{"formula": "delafossite CuGaO2", "sg": "R-3m", "experiment": "volume = 11.32 Å³/atom (diffraction)", "xc": "DFT-LDA", "volume per atom [A^3/atom]": 10.8}